Calculated properties

crystal, space group, case, theory, remark, result, experimental value
Ca4SnP, No. 123, -, r2SCAN, -, mean atomic volume 30.9 Å³/atom, -
Fr2Na3Br2Cl3, No. 8, -, r2SCAN+D3(BJ)-ATM, doubtful, mh* (harmonic average over directions) 3.995 m_e, -
MgLa2N2, No. 139, -, PET-MAD-S 1.6 (machine-learned potential), -, formation energy -1.23 eV/atom, -
alpha-Sr2VO4, No. 139, under biaxial strain of +1% in the (001) plane, PET-OMat-S (machine-learned potential), -, frequency of the lowest Γ-point optical mode (negative values denote imaginary frequencies) 115.7 1/cm, -
Zr4N2AsSb, No. 187, -, PBEsol, -, frequency of the lowest Γ-point optical mode (negative values denote imaginary frequencies) 95.34 1/cm; phonon-limited basal-plane resistivity at room temperature 34.15 μΩ-cm; ρph(300 K) along c 34.45 μΩ-cm; EPC constant λ 0.454; electronic MFP λe (T = 300 K) 6.581 nm, -
ScPO4, No. 65, -, PBEsol, -, mean atomic volume 9.5 Å³/atom, ScPO4 (I41/amd): volume = 10.50 Å³/atom (diffraction)
C11b HfPd2, -, -, N12, -, calculated bandgap energy 0.00 eV, -
PdPt2Bi2, No. 166, under biaxial strain of +2% in the (0001) plane, r2SCAN, -, perpendicular strain ε⊥ along the (0001) normal -2.188 %, -